Calculated properties

Calculations on RbCd₂AsSe in I4̄m2 with PBEsol yield an a-axis lattice constant of 4.674 angstrom, a cell length c of 15.05 angstrom, a D_calc of 4.690 g/cm³ and an avg. NN distance rNN of 2.731 angstrom.
Calculations on Mg₄OsN₄ in P4̄3m with PET-OMat-S (machine-learned potential) yield a polycrystalline shear modulus in the Voigt-Reuss-Hill approximation of 65.83 GPa, an isotropic Young's modulus in the Voigt–Reuss–Hill (VRH) scheme of 168.5 GPa, a single-crystal elastic constant C11 of 228.0 GPa, a single-crystal elastic constant C12 of 77.57 GPa, a single-crystal elastic constant C44 of 60.22 GPa and a ν (Hill average) of 0.280.
With PBEsol, we obtain for HfTiN in Cmmm (-2% uniaxial strain parallel to [010]) a cell volume per atom of 13 Å³/atom.
Calculations on CuSb₄AlTe₈ in C2/m (-1% uniaxial strain parallel to [010]) with LDA yield a cell volume per atom of 28 Å³/atom.
Calculations on Ni₃In₂Sb₂ in C2/m (+1.5% biaxial strain parallel to (001)) with r2SCAN yield a cell volume per atom of 18 Å³/atom.
With PBE, we obtain for cubic K2SiF6 in Fm-3m (+1.6% uniaxial strain along [001]) (remark: doubtful) a hole effective mass (harmonic mean over directions) of 6.269 m₀.
Calculations on Sn₃PtS₈ in R3̄m (+1.6% biaxial strain parallel to (0001)) with PBE yield a cell volume per atom of 24 Å³/atom.
Calculations on AlN in F-43m (-1% biaxial strain in the (111) plane) with GLLB-SC yield a hole effective mass (harmonic mean over directions) of 0.612 m₀.
In the lab, Si0.5Ge0.5 (diamond-type random alloy, Fd-3m) shows a highest zone-centre phonon of 490 cm⁻¹ (film, 300 K, Raman scattering). With PBEsol, we obtain for SiGe in I-4m2 (-2.4% biaxial strain in the (001) plane) (remark: without LO-TO splitting) a highest-frequency Γ mode without LO–TO splitting of 487 cm-1.
With MEAM (force field), we obtain for Fe₄Co in Fmmm (+2% uniaxial strain parallel to [010]) an E_strained − E_unstrained of 3.134 meV per atom and a σ_uniaxial (tensile > 0) of 4.349 GPa.
With HSE06@PBE, we obtain for In₃Al₃PAs₅ in P3m1 (+1.5% biaxial strain parallel to (0001)) a calculated band gap of 1.3 eV.
With LAK, we obtain for 211 MAX phase Zr₂AlC (+1% uniaxial strain parallel to [0001]) a mean density of states in a window of roughly ±0.2 eV centred on EF of 0.303 states/eV per atom.
With PBE+D3(BJ), we obtain for TaSn3Se8 in P2/m (-0.5% biaxial strain in the (010) plane) a mean density of states in a window of roughly ±0.4 eV centred on EF of 0.243 states/eV per atom, an E_strained − E_unstrained of 0.320 meV per atom and an average in-plane stress (tensile positive) of -0.400 GPa.
With r2SCAN, we obtain for Ru7B3 in P63mc (-1% biaxial strain in the (10-10) plane) a mean density of states in a window of roughly ±0.4 eV centred on EF of 0.804 states/eV per atom, an E_strained − E_unstrained of 3.626 meV per atom and an average in-plane stress (tensile positive) of -5.055 GPa.
With HSE06@PBE, we obtain for Bi₂WO₆ in Cmce a calculated band gap of 1.8 eV.
With PBEsol, we obtain for ZrHf3O8 in Cmmm (+5.4% shear strain between [001] and [100]) a hole effective mass (harmonic mean over directions) of 2.027 m₀.
Calculations on TaMoC₂ in P3̄m1 (with the lattice vectors of TaNbC₂) with LDA yield a mean density of states in a window of roughly ±0.2 eV centred on EF of 0.606 states/eV per atom and an average vF of 3.460 10⁵ m/s.
Calculations on CoSe in P6₃/mmc (with the lattice vectors of TiSe) with PBEsol yield a magnetic moment of 0.4 μ_B/atom.
Measurements on SrZrO3 (Pnma) at ambient pressure find a volume of 13.79 Å³/atom (diffraction). With rigid-ion Morse (force field), we obtain for cubic perovskite SrZrO₃ (5 GPa, initial space group Pm-3m) a cell volume per atom of 14 Å³/atom.
With PBEsol, we obtain for AuScF₄ in R3̄m (remark: doubtful) a hole effective mass (harmonic mean over directions) of 4.002 m₀.
With LAK, we obtain for MoCoB in Pnma a mean density of states in a window of roughly ±0.4 eV centred on EF of 0.464 states/eV per atom.
Calculations on ZrHfSiO₆ in P2 (+3% uniaxial strain parallel to [010]) with LDA yield a calculated band gap of 4.5 eV.
With PBE+D3(BJ), we obtain for WS3 in P4/ncc a calculated Eg (direct) of 0.856 eV.
With r2SCAN, we obtain for In₈N₇As in Cm a ΔEf of 0.0 eV/atom.